Calculated properties

MN15-L run on Ti4ZrS5Se5 [P3m1] finished: DOS within ~0.4 eV of EF = 0.215 states/eV per atom
r2SCAN meta-GGA run on CoAl3 [Cmcm, orthorhombic] finished: elastic Debye temperature θD = 556.5 K
WC run on Mg2GeO4 [Fddd] finished: mh* (harmonic average over directions) = 1.496 m₀
HSE06+D3 run on In2TeS4 [C2/m, monoclinic], -2.25% (001) biaxial strain, out-of-plane dimension fixed finished: min. optical phonon freq. at Γ (imag. as negative) = -87.81 cm⁻¹
DFT (PBEsol) run on In2GaAl2As5 [I-4m2, tetragonal] finished: C13 = 49.32 GPa, C33 = 93.96 GPa, C44 = 43.84 GPa, Poisson's ratio (Voigt–Reuss–Hill average) = 0.276, theoretical Vickers hardness (Hv, empirical model) = 5.115 GPa, polycrystalline longitudinal sound velocity = 4.749 km/s
rMS-RPBEl run on CaYZn [I4mm, tetragonal] finished: average volume per atom = 29 Å^3/atom
r²SCAN0 run on silicon carbide [P-6m2, hexagonal], at a pressure of 1 GPa finished: calculated Eg = 3.3 eV; vs observed: SiC (4H, P63mc) at ambient pressure: band gap = 3.27 eV
r2SCAN meta-GGA run on AgZn2AlS4 [I-42m] finished: electron effective mass m* = 0.22 m₀
DFT-LDA run on Ba2PdCuP2 [P-6m2, hexagonal] finished: average volume per atom = 23 Å^3/atom
r²SCAN+D3(BJ)-ATM run on BeLiVO4 [I-4, tetragonal], +2.25% (100) biaxial strain, out-of-plane dimension fixed finished: average high-frequency dielectric constant = 3.282, directionally averaged long-wavelength refractive index = 1.812
DFT (PBEsol) run on TaRuN2 [Pmma] (remark: without LO-TO splitting) finished: maximum zone-center phonon frequency (no LO-TO splitting) = 613 cm⁻¹
vdW-DF run on FeN4 [P-1], -3% biaxial strain in the (001) plane finished: average volume per atom = 8 Å^3/atom
DFT (PBEsol) run on Sr2CuInO3S [P4/nmm], +1.6% biaxial strain in the (001) plane finished: strain-induced change in total energy = 4.389 meV atom⁻¹, half-trace of the in-plane stress tensor (compression negative) = 2.709 GPa
r2SCAN meta-GGA run on Al4C2SSe [I-4, tetragonal], under +1.8% shear between [100] and [001] (remark: without LO-TO splitting) finished: maximum zone-center phonon frequency (no LO-TO splitting) = 761 cm⁻¹
r2SCAN meta-GGA run on HfGe [Pnma] finished: ρ_calc = 11.48 g/cm^3, average nearest-neighbor distance = 2.682 angstrom, lattice parameter a = 6.957 angstrom, cell parameter along the b axis = 3.920 angstrom, c-axis lattice parameter = 5.327 angstrom, Ge–neighbour distance averaged over the 9 closest atoms = 2.769 angstrom; vs observed: a = 7.066 Å (polycrystal, powder X-ray diffraction, on the paper's own axes)
HSE06+D3(BJ) run on ZrCl3Br [Pmn21, orthorhombic] finished: calculated Eg = 5.1 eV
r²SCAN+D3(BJ) run on Zr2TiS3H3I3 [Cm] finished: heat of formation = -1.2 eV atom⁻¹
DFT-LDA run on Ca2HfS4 [I4/mmm, tetragonal] finished: heat of formation = -1.9 eV atom⁻¹
HSE06 hybrid DFT run on NaCaCO3F [P-6m2, hexagonal] finished: calculated Eg = 5.6 eV
PBEsol+SOC run on FrCsAgScCl6 [F-43m, cubic] finished: C44 = 11.90 GPa, Poisson's ratio (Voigt–Reuss–Hill average) = 0.342, polycrystalline longitudinal sound velocity = 3.292 km/s, shear sound speed (polycrystalline) = 1.613 km/s, elastic Debye temperature θD = 178.2 K
r2SCAN meta-GGA run on K2BaSrI6 [R3], -0.5% biaxial strain in the (0001) plane finished: strain-induced change in total energy = 0.124 meV atom⁻¹, half-trace of the in-plane stress tensor (compression negative) = -0.080 GPa
HSE06 hybrid DFT run on Hf2Zr2C [P-3m1, trigonal] finished: compression modulus = 122 GPa
DFT (PBEsol) run on ordered In0.75Al0.25P [I-42m, tetragonal], -0.8% isotropic strain within the (100) plane finished: average volume per atom = 24 Å^3/atom
HSE06 hybrid DFT run on Cu3AsTe2Se2 [C2], +3% uniaxial strain along [001] finished: average volume per atom = 24 Å^3/atom
HSE06 hybrid DFT run on AgInAt4 [I-4, tetragonal], +1.6% isotropic strain within the (001) plane finished: calculated direct band gap = 2.205 eV
HSE06 hybrid DFT run on Rb2K2AuICl2 [P2/m] finished: calculated Eg = 3.6 eV
SevenNet-l3i5+D3(BJ) (machine-learned potential) run on CsAcSSe [R3m] finished: Hill-averaged shear modulus GH = 13.76 GPa, E_VRH = 35.48 GPa, C11 = 46.31 GPa, C12 = 18.28 GPa, C13 = 17.62 GPa, C33 = 53.57 GPa
r2SCAN meta-GGA run on AgSbS [Pmn21, orthorhombic], at the lattice parameters of CuSbS finished: calculated Eg = 0.0 eV
HSE06 hybrid DFT run on Ga7PSb6 [I-4m2, tetragonal] finished: calculated Eg = 0.7 eV
PBEsol0 run on Mg2CdZn2Se5 [R3m] finished: calculated direct band gap = 2.910 eV
PET-OMat-S (machine-learned potential) run on B-type scandium oxide [C2/m, monoclinic] finished: average volume per atom = 11 Å^3/atom; vs observed: Sc2O3 (Ia-3): volume = 11.96 Å³/atom (diffraction)
DFT-LDA run on dicobalt silicide [Fm-3m, cubic], +1% isotropic strain within the (001) plane finished: DOS within ~0.2 eV of EF = 1.478 states/eV per atom, ⟨vF⟩ = 2.946 10⁵ m/s, spin polarization P close to the Fermi level = -24.34 %, largest atomic spin magnetic moment = 0.193 Bohr magnetons, strain-induced change in total energy = 2.147 meV atom⁻¹, half-trace of the in-plane stress tensor (compression negative) = 3.020 GPa